Q: What does RPBE give for NaNiO2 (space group P63/mmc)?
A: The density of states within about 0.2 eV of the Fermi level is 0.469 states/eV per atom, the spin polarisation near the Fermi level is 97.74 % and the largest spin moment on one atom is 0.770 μB.
In experiments on NaNiO2 (monoclinic Jahn-Teller distorted layered structure, C2/m), the ordered moment is 1 μB (powder, for Ni, neutron diffraction).

Q: What does rSCAN give for Ga (space group Cmce) (ε_biax = +3.6% in the (100) plane)?
A: The density of states within about 0.2 eV of the Fermi level is 0.205 states/eV per atom.

Task: estimate the DFT-r2SCAN result for NbTa5IrPt (space group Pmm2) (ε_biax = +1% in the (100) plane).
Answer: density of states within about 0.2 eV of the Fermi level 0.708 states/eV per atom, energy relative to the unstrained cell 5.497 meV/atom and mean in-plane stress, positive in tension 5.111 GPa

Q: What does DFT-PBE give for CuInSe2 (space group C2/m) (lattice fixed to that of CuInS2)?
A: The density of states within about 0.2 eV of the Fermi level is 0.360 states/eV per atom and the mean Fermi velocity is 5.369 10⁵ m/s.

Task: estimate the DFT-PBEsol result for SiSn (space group Fm-3m).
Answer: density of states within about 0.2 eV of the Fermi level 0.518 states/eV per atom, mean Fermi velocity 12.90 10⁵ m/s, shear modulus (Hill average) 23.36 GPa, Young's modulus (Hill average) 63.49 GPa, energy relative to the Pmm2 structure 118.4 meV/atom and Poisson's ratio (Hill average) 0.359

Task: estimate the rSCAN result for La2Bi (space group I4/mmm).
Answer: density of states within about 0.2 eV of the Fermi level 1.235 states/eV per atom

Task: estimate the DFT-PBE result for kotulskite (PdTe) (space group P63/mmc).
Answer: density of states within about 0.2 eV of the Fermi level 0.488 states/eV per atom and mean Fermi velocity 6.020 10⁵ m/s

Task: estimate the rev-vdW-DF2 result for SiSeH2 (space group P4/mmm) (lattice fixed to that of SiTeH2).
Answer: density of states within about 0.2 eV of the Fermi level 0.432 states/eV per atom

Q: What does DFT-PBEsol give for Au3Ag2Cu2Sn2 (space group P3m1)?
A: The density of states within about 0.2 eV of the Fermi level is 0.264 states/eV per atom.

Task: estimate the DFT-PBEsol result for Ti2MoMn (space group P2/m).
Answer: density of states within about 0.2 eV of the Fermi level 1.149 states/eV per atom and mean Fermi velocity 3.440 10⁵ m/s

Q: What does DFT (LDA) give for NiAs-type ScTe (space group P63/mmc)?
A: The density of states within about 0.2 eV of the Fermi level is 0.786 states/eV per atom and the mean Fermi velocity is 3.365 10⁵ m/s.

Q: What does DFT (LDA) give for HfZrNi2Si4 (space group Pm) (-0.75% biaxial strain in the (001) plane)?
A: The density of states within about 0.2 eV of the Fermi level is 0.268 states/eV per atom.